KSe<sub>3</sub>Br (R3m, rhombohedral) | PBEsol (remark: without LO-TO splitting) | maximum zone-center phonon frequency (no LO-TO splitting): 289 cm⁻¹
LuVSe<sub>4</sub> (I4<sub>1</sub>/amd, tetragonal) | PBEsol (remark: without LO-TO splitting) | maximum zone-center phonon frequency (no LO-TO splitting): 394 cm⁻¹
wurtzite zinc telluride (P6<sub>3</sub>mc, hexagonal) | PBEsol (remark: without LO-TO splitting) | maximum zone-center phonon frequency (no LO-TO splitting): 184 cm⁻¹; vs experiment: ZnTe (zinc blende, F-43m): highest zone-centre phonon 177 cm⁻¹ (single crystal, 300 K, off-resonance Raman)
osmium(IV) sulfide (Pnnm, orthorhombic) | PET-OMAD-S (machine-learned potential) (remark: without LO-TO splitting) | maximum zone-center phonon frequency (no LO-TO splitting): 500 cm⁻¹
ordered Ta<sub>0.5</sub>Nb<sub>0.5</sub>N (P4/mmm, tetragonal) | PBEsol (remark: without LO-TO splitting) | maximum zone-center phonon frequency (no LO-TO splitting): 493 cm⁻¹
TaSi<sub>3</sub>C<sub>4</sub> (P3m1, trigonal) | GFN1-xTB (tight binding) (remark: without LO-TO splitting) | maximum zone-center phonon frequency (no LO-TO splitting): 806 cm⁻¹
ordered Ga<sub>0.25</sub>Al<sub>0.75</sub>Sb (I-42m, tetragonal) | PBEsol (remark: without LO-TO splitting) | maximum zone-center phonon frequency (no LO-TO splitting): 327 cm⁻¹
MoPd<sub>3</sub> (I4/mmm, tetragonal) | PET-MAD-S 1.6 (machine-learned potential) (remark: without LO-TO splitting) | maximum zone-center phonon frequency (no LO-TO splitting): 206 cm⁻¹
B2 ScCu | PBEsol (remark: without LO-TO splitting) | maximum zone-center phonon frequency (no LO-TO splitting): 193 cm⁻¹
frankdicksonite (barium difluoride), -1.2% strain applied along the [001] axis | PBEsol (remark: without LO-TO splitting) | maximum zone-center phonon frequency (no LO-TO splitting): 248 cm⁻¹; vs experiment: unstrained BaF2 (fluorite, Fm-3m): highest zone-centre phonon 240.9 cm⁻¹ (single crystal, 300 K, Raman spectroscopy)
LuBSe<sub>3</sub> (R-3c, rhombohedral) | PET-OMAD-S (machine-learned potential) (remark: without LO-TO splitting) | maximum zone-center phonon frequency (no LO-TO splitting): 728 cm⁻¹
L12 Ni<sub>3</sub>Ge | PBEsol (remark: without LO-TO splitting) | maximum zone-center phonon frequency (no LO-TO splitting): 297 cm⁻¹
TiWN (P4/nmm, tetragonal) | PET-MAD-S 1.6 (machine-learned potential) (remark: without LO-TO splitting) | maximum zone-center phonon frequency (no LO-TO splitting): 553 cm⁻¹
antiperovskite Ca<sub>3</sub>NBi | PET-OMAD-S (machine-learned potential) (remark: without LO-TO splitting) | maximum zone-center phonon frequency (no LO-TO splitting): 312 cm⁻¹
B2 ScAg (Pm-3m) | PBEsol (remark: without LO-TO splitting) | maximum zone-center phonon frequency (no LO-TO splitting): 167 cm⁻¹
Sc<sub>2</sub>YN<sub>3</sub> (I4/mmm, tetragonal) | PET-OMAD-S (machine-learned potential) (remark: without LO-TO splitting) | maximum zone-center phonon frequency (no LO-TO splitting): 602 cm⁻¹
ordered In<sub>0.5</sub>Al<sub>0.5</sub>Sb (P3m1, trigonal) | PET-OMAD-S (machine-learned potential) (remark: without LO-TO splitting) | maximum zone-center phonon frequency (no LO-TO splitting): 296 cm⁻¹
MoSiC2 (R3m) | PBEsol (remark: without LO-TO splitting) | maximum zone-center phonon frequency (no LO-TO splitting): 779 cm⁻¹
RuTaAl2 (I4/mmm) | PET-OMAD-S (machine-learned potential) (remark: without LO-TO splitting) | maximum zone-center phonon frequency (no LO-TO splitting): 341 cm⁻¹
NaAs<sub>3</sub> (R-3m, rhombohedral) | WC (remark: without LO-TO splitting) | maximum zone-center phonon frequency (no LO-TO splitting): 338 cm⁻¹
hexagonal close-packed lutecium, -2% strain applied along the [0001] axis | PET-OMAD-S (machine-learned potential) (remark: without LO-TO splitting) | maximum zone-center phonon frequency (no LO-TO splitting): 121 cm⁻¹
TlSbO<sub>3</sub> (R-3, rhombohedral) | PBEsol (remark: without LO-TO splitting) | maximum zone-center phonon frequency (no LO-TO splitting): 635 cm⁻¹
HfV2NbN4 (P-6m2) | r2SCAN (remark: without LO-TO splitting) | maximum zone-center phonon frequency (no LO-TO splitting): 684 cm⁻¹
wurtzite ZnS (P63mc), -0.75% biaxial strain in the (0001) plane | PBEsol (remark: without LO-TO splitting) | maximum zone-center phonon frequency (no LO-TO splitting): 341 cm⁻¹; vs experiment: unstrained ZnS (F-43m): highest zone-centre phonon 278 cm⁻¹ (at 16 K, by Raman scattering)